DFT results

## Cd$_{2}$SbPS$_{6}$ (space group Cm), two-dimensional structure, layer number N = 1
PBE+D3 results
remark: doubtful
ionization energy: 6.28 eV

## GaAl$_{2}$Sb$_{3}$(11$\bar{2}$0) surface (space group P3m1), slab thickness = 6.5 Å
hybrid DFT (HSE06) results
ionization energy: 5.21 eV

## BaBiO2Cl (space group Cmcm), (100) surface, 8.7 Å film
DFT (LDA) results
electron affinity: 3.26 eV

## WMo$_{2}$S$_{6}$, neutral Mo on the W site (MoW) in a sheet, 36-atom supercell
HSE06@PBE results
calculated widest gap near the Fermi level: 2.355 eV
calculated gap between filled and empty levels: 2.355 eV

## 4H-tin disulfide (space group P6$_{3}$mc), two-dimensional structure, 4-layer stack
PBEsol+D3 results
calculated band gap: 0.90 eV
measured: bulk SnS2 (4-layer polytype, P63mc): band gap 2.22 eV (optical absorption)

## platinum silicide, film with its surfaces parallel to the (010) planes, thickness ≈ 7 Å, Ti substituted for the outermost Pt
DFT (LDA) results
remark: doubtful
work function: 3.90 eV

## Mg$_{6}$CdIn (space group P4/mmm)
DFT (r2SCAN) results
density of states within about 0.4 eV of the Fermi level: 0.375 states/eV per atom

## ordered Zr$_{0.5}$Ti$_{0.5}$Si$_{2}$(001) surface (space group C2/m), slab thickness = 21.7 Å
DFT-PBEsol results
density of states within about 0.2 eV of the Fermi level: 0.222 states/eV per atom

## WRuN (space group P4/nmm)
DFT-PBEsol results
density of states within about 0.2 eV of the Fermi level: 0.690 states/eV per atom

## Sr$_{2}$ZrTiO$_{6}$ (space group I4/m)
DFT (LDA) results
formation energy: -3.59 eV/atom

## ordered Hf$_{0.5}$Ti$_{0.5}$Si$_{2}$ (space group Amm2)
PET-OMAD-S (machine-learned potential) results
lowest optical phonon at the zone centre (negative if imaginary): 152.4 cm⁻¹

## Mg2Cd3O5 (space group Cm)
DFT-PBEsol results
formation energy: -1.67 eV/atom

## ZnIn2 (space group I4/mcm), (101) surface, 10.8 Å film
DFT (LDA) results
remark: doubtful: it includes the strain energy of another functional's geometry
surface energy: 0.74 J/m2

## Sc$_{2}$Ni$_{2}$Sn (space group P4/mbm)
DFT-PBE results
lattice constant a: 7.114 Å
lattice constant c: 3.404 Å
density: 6.285 g/cm³
mean distance to the nearest neighbour: 2.631 Å
shortest distance between two atoms: 2.482 Å
measured: a = 7.093, c = 3.38 Å (diffraction)

## InGaAu$_{2}$S$_{6}$ (space group P1)
DFT-PBE results
remark: doubtful
hole mass (harmonic mean over directions): 1.147 m_e

## ordered Ta$_{0.5}$Nb$_{0.5}$C(11$\bar{2}$0) surface (space group P$\bar{6}$m2), slab thickness = 9.1 Å
DFT-PBE results
density of states within about 0.2 eV of the Fermi level: 0.561 states/eV per atom

## AgBiI4 (space group Imma)
DFT (r2SCAN) results
formation energy: -0.59 eV/atom

## Na$_{2}$LiCu$_{3}$Cl$_{6}$ (space group P31m)
PBE+U results
volume: 23.2 Å³/atom

## Al$_{5}$PAs$_{3}$Sb(010) surface (space group Imm2), slab thickness = 8.2 Å
DFT-PBEsol results
calculated band gap: 0.72 eV

## Ti$_{2}$ReB$_{2}$ (space group P4/mbm)
DFT (r2SCAN) results
lattice constant a: 5.932 Å
lattice constant c: 3.173 Å
measured: a = 5.898, c = 3.189 Å (diffraction)

## δ-gallium selenide (space group P6$_{3}$mc), two-dimensional structure, 2-layer stack
GLLB-SC results
hole mass (harmonic mean over directions): 2.071 m_e

## orthorhombic ZnGeN2 (space group Pna21), (010) surface, 9.6 Å film
MS2 results
remark: doubtful: it includes the strain energy of another functional's geometry
surface energy: 1.82 J/m2

## NaBiH$_{6}$ (space group R$\bar{3}$), neutral Bi on the Na site (BiNa), biaxial ε$_{∥}$ = -1.5% on (0001), 32 atoms/cell
PBE+D3(BJ) results
density of states within about 0.4 eV of the Fermi level: 0.113 states/eV per atom

## MgMnGe(100) surface (space group P4/nmm), slab thickness = 9.7 Å
DFT (r2SCAN) results
remark: doubtful
work function: 4.12 eV

## ordered Cd$_{0.5}$Hg$_{0.5}$S (space group P3m1), substitutional Se impurity at the S site (SeS) (next to 1 Cd and 3 Hg), 1 out of 18
DFT-PBE results
lattice constant a: 4.234 Å
lattice constant c: 6.896 Å
mean distance from the doped site to its 4 nearest neighbours: 2.681 Å
change in volume per atom: 0.747 %

## CoCuAl(110) surface (space group F$\bar{4}$3m), slab thickness = 5.8 Å
DFT (LDA) results
density of states within about 0.2 eV of the Fermi level: 1.075 states/eV per atom
spin polarisation near the Fermi level: -62.96 %
largest spin moment on one atom: 1.055 μB

## RuNiSi$_{2}$(100) surface (space group Pmn2$_{1}$), slab thickness = 6.0 Å
DFT (r2SCAN) results
work function: 4.74 eV

## HfZr$_{3}$TiN$_{5}$ (space group R3m), neutral vacancy on the N sublattice (VN) (site 2 of 5), 40-atom supercell
DFT-PBE results
density of states within about 0.4 eV of the Fermi level: 0.341 states/eV per atom

## HfZrSeTe3 (space group P3m1), Sb substituting for Te (site 2 of 6), 1 in 18
PBE+D3(BJ) results
lattice constant a: 3.823 Å
lattice constant c: 25.71 Å
mean distance from the doped site to its 3 nearest neighbours: 2.870 Å
change in volume per atom: -0.544 %

## TaW$_{2}$MoSe$_{8}$ (space group Pmm2), neutral vacancy on the Se sublattice (VSe) (site 3 of 4), 24-atom supercell
GFN1-xTB (tight binding) results
density of states within about 0.4 eV of the Fermi level: 0.181 states/eV per atom

## YMnSi (space group P4/nmm)
DFT-PBE results
net magnetic moment: 0.62 μB/atom

## Na2TaNbO6 (space group P4/mmm)
DFT-PBEsol results
bulk modulus: 201 GPa